DFT results

GGA-PBE run on germanium(II) oxide (space group Cmc21, orthorhombic) finished: calculated direct gap Eg,dir = 2.247 eV
WC run on AsIn2P (space group P-4m2, tetragonal), +1.5% biaxial strain in the (001) plane finished: calculated band gap Eg = 0.00 eV
GGA-PBEsol run on InGa2AlP4 (space group Cm) finished: ΔEf = -0.37 eV per atom
GGA-PBE run on tetragonal diplatinum silicide, +0.8% biaxial strain in the (110) plane finished: electronic density of states near the Fermi level (within about 0.2 eV) = 0.252 states/eV per atom, mean magnitude of the group velocity on the Fermi surface = 10.53 10⁵ m/s, energy relative to the unstrained structure = 2.593 meV/atom, mean in-plane stress (negative in compression) = 3.265 GPa
PBE+D3(BJ) run on chromium diiodide (space group P21, monoclinic), -1% uniaxial strain along [100] finished: calculated band gap Eg = 0.24 eV
GGA-PBEsol run on AlAsInSb (space group P3m1, trigonal), +0.5% uniaxial strain along [11-20] finished: lattice constant a = 4.294 Å, c-axis lattice parameter = 7.130 Å, density = 4.919 g/cm^3, average nearest-neighbor distance ⟨dNN⟩ = 2.610 Å, shortest Al nearest-neighbour distance = 2.567 Å, largest Al–ligand distance in the first coordination shell = 2.668 Å
GGA-PBE run on PdPt2Te3 (space group Cmc21), -2% biaxial strain in the (001) plane finished: lattice constant a = 4.172 Å, b = 21.79 Å, c-axis lattice parameter = 5.816 Å, density = 11.05 g/cm^3, average nearest-neighbor distance ⟨dNN⟩ = 2.783 Å, shortest Pd nearest-neighbour distance = 2.785 Å
GGA-PBEsol run on WC-type molybdenum phosphide finished: (ρλ)_ab = 12.46 10⁻¹⁶ Ω m², c-axis resistivity scaling figure of merit (ρ0λ) = 9.026 10⁻¹⁶ Ω m²
SevenNet-l3i5 (machine-learned potential) run on CdCuO2 (space group R3m) finished: volume = 14.3 Å³/atom
PBE+U run on Li2Fe3TaO8 (space group C2/m) finished: volume = 11.2 Å³/atom
GGA-PBEsol run on MgCo6Ge6 (space group P6/mmm), +0.5% biaxial strain in the (10-10) plane finished: volume = 12.7 Å³/atom [expt.: unstrained MgCo6Ge6 (P6/mmm): volume 13.27 Å³/atom (diffraction)]
GGA-PBE run on Au3CsS2 (space group P-3m1, trigonal) finished: electron effective mass = 0.42 m0